{"compound": "zinc-blende InP", "space_group": "F-43m", "system": "at 4 GPa", "method": "PBEsol+D3(BJ)", "theoretical bandgap energy [eV]": 1.06, "measured": "InP (F-43m) at ambient pressure: band gap 1.35 eV (300 K)"}
{"compound": "Li2O", "space_group": "Fm-3m", "system": "+1.2% biaxial strain in the (111) plane", "method": "HSE06@PBE", "theoretical bandgap energy [eV]": 6.60, "measured": "unstrained Li2O (Fm-3m): band gap 8.0 eV (single crystal)"}
{"compound": "WTa3", "space_group": "P4/mmm", "system": "on the lattice of WMo3", "method": "PBE", "theoretical bandgap energy [eV]": 0.00}
{"compound": "c-boron monoarsenide", "system": "biaxially strained by +2.4% in the (111) plane, cell otherwise fixed", "method": "WC", "theoretical bandgap energy [eV]": 1.02, "measured": "unstrained BAs (cubic (zinc blende), F-43m): band gap 1.82 eV (single crystal, 300 K, UV-visible absorption)"}
{"compound": "marcasite-type ruthenium diarsenide", "system": "(001) in-plane biaxial strain of +2%", "method": "PBE0@PBE", "theoretical bandgap energy [eV]": 1.59, "measured": "unstrained RuAs2 (Pnnm): optical gap 0.8 eV (300 K, direct, approximate)"}
{"compound": "stishovite (silicon(IV) oxide)", "space_group": "P42/mnm, tetragonal", "system": "under 2 GPa", "method": "LDA", "theoretical bandgap energy [eV]": 5.78, "measured": "SiO2 (P42/mnm) at ambient pressure: optical gap 8.75 eV (single crystal, 290 K, optical absorption threshold)"}
{"compound": "3C-carborundum", "space_group": "F-43m, cubic", "method": "TPSS", "theoretical bandgap energy [eV]": 1.48, "measured": "band gap 2.39 eV (3C, 298 K)"}
{"compound": "wurtzite zinc monosulfide", "space_group": "P63mc, hexagonal", "system": "under 4 GPa", "method": "PBE", "theoretical bandgap energy [eV]": 2.49, "measured": "ZnS (2H, P63mc) at ambient pressure: band gap 3.91 eV (2 K, gap at Gamma)"}
{"compound": "fluorite calcium difluoride", "system": "under 10 GPa", "method": "PBE0@PBE", "theoretical bandgap energy [eV]": 10.89, "measured": "CaF2 (Fm-3m) at ambient pressure: band gap 12.6 eV"}
{"compound": "tricesium bismuthide", "space_group": "Fm-3m, cubic", "method": "HSE06@PBE", "theoretical bandgap energy [eV]": 0.82, "measured": "band gap 0.55 eV (β)"}
{"compound": "ZrV2C3", "space_group": "I4/mmm, tetragonal", "system": "keeping the ZrTa2C3 lattice", "method": "PBE", "theoretical bandgap energy [eV]": 0.00}
{"compound": "fluorite-type SrCl2", "space_group": "Fm-3m", "system": "-4.5% uniaxial strain along [111]", "method": "GW (G0W0 from PBE)", "theoretical bandgap energy [eV]": 7.69, "measured": "unstrained SrCl2 (Fm-3m): band gap 7.5 eV (Cl K and L2)"}
{"compound": "zinc-blende GaAs", "space_group": "F-43m", "system": "-1.5% uniaxial strain along [110], other dimensions held", "method": "PBEsol", "theoretical bandgap energy [eV]": 0.44, "measured": "unstrained GaAs (F-43m): band gap 1.43 eV (bulk)"}
{"compound": "MgZnO2", "space_group": "P-6m2, hexagonal", "system": "ε = +2% along [1-100], all other strain components zero", "method": "PBEsol", "theoretical bandgap energy [eV]": 1.13, "measured": "Mg0.5Zn0.5O (alloy): band gap 4.5 eV (film)"}
{"compound": "Hf2TaC2N", "space_group": "P3m1, trigonal", "method": "LDA", "theoretical bandgap energy [eV]": 0.00}
{"compound": "hafnium oxysulfide", "space_group": "P213, cubic", "method": "HSE06", "theoretical bandgap energy [eV]": 3.96}
{"compound": "Ga3P2Sb", "space_group": "I-4m2, tetragonal", "method": "PBE", "theoretical bandgap energy [eV]": 0.33, "measured": "Ga3P2Sb (alloy, F-43m): band gap 1.65 eV (film)"}
{"compound": "zinc telluride", "system": "under 1 GPa", "method": "HSE06@PBE", "theoretical bandgap energy [eV]": 2.31, "measured": "ZnTe (F-43m) at ambient pressure: band gap 2.26 eV (298 K)"}
{"compound": "In3N2As", "space_group": "P3m1", "method": "PBE", "theoretical bandgap energy [eV]": 0.00}
{"compound": "Pb2MgWO6", "space_group": "Fm-3m", "system": "on the lattice of Ba2MgWO6", "method": "TASK", "theoretical bandgap energy [eV]": 3.37}
{"compound": "CdHgZnTe3", "space_group": "P3m1, trigonal", "method": "HSE06@PBE", "theoretical bandgap energy [eV]": 0.95}
{"compound": "SrGaGeH", "space_group": "P3m1", "system": "+1.5% biaxial strain in the (0001) plane, other dimensions held", "method": "PBE", "theoretical bandgap energy [eV]": 0.22}
{"compound": "rutile GeO2", "space_group": "P42/mnm", "method": "GW (G0W0 from PBE)", "theoretical bandgap energy [eV]": 3.63, "measured": "band gap 4.68 eV (rutile)"}
{"compound": "AlB2-type hafnium diboride", "method": "LAK", "theoretical bandgap energy [eV]": 0.00, "measured": "band gap 0 eV (a metal, no gap)"}
{"compound": "vacancy-ordered double perovskite Rb2ZrCl6", "space_group": "Fm-3m", "system": "on the lattice of Rb2TiCl6", "method": "PBEsol", "theoretical bandgap energy [eV]": 3.45}
{"compound": "BaIn4", "space_group": "I4/mmm, tetragonal", "method": "RPBE", "theoretical bandgap energy [eV]": 0.00}
{"compound": "gallium mononitride", "system": "under 6 GPa", "method": "HSE06@PBE", "theoretical bandgap energy [eV]": 3.44, "measured": "GaN (wurtzite, P63mc) at ambient pressure: band gap 3.44 eV (300 K)"}
{"compound": "zinc-blende BP", "space_group": "F-43m", "method": "GW (G0W0 from PBE)", "theoretical bandgap energy [eV]": 1.87, "measured": "band gap 2.0 eV (298 K)"}
{"compound": "CsCl-type YZn", "system": "+1.5% uniaxial strain parallel to [001]", "method": "PBEsol", "theoretical bandgap energy [eV]": 0.00, "measured": "unstrained YZn (Pm-3m): band gap 0 eV (a metal, no gap)"}
{"compound": "PdTi", "space_group": "P4/mmm", "method": "AM05", "theoretical bandgap energy [eV]": 0.00}
{"compound": "ZrSiO4", "space_group": "I41/amd", "system": "at 10 GPa", "method": "PBE", "theoretical bandgap energy [eV]": 4.85, "measured": "ZrSiO4 (body-centred tetragonal, I41/amd) at ambient pressure: band gap 6.5 eV (approximate experimental value)"}
{"compound": "spinel dimagnesium silicate", "method": "HSE06@PBE", "theoretical bandgap energy [eV]": 6.94, "measured": "Mg2SiO4 (forsterite, Pnma): band gap 8.4 eV (single crystal)"}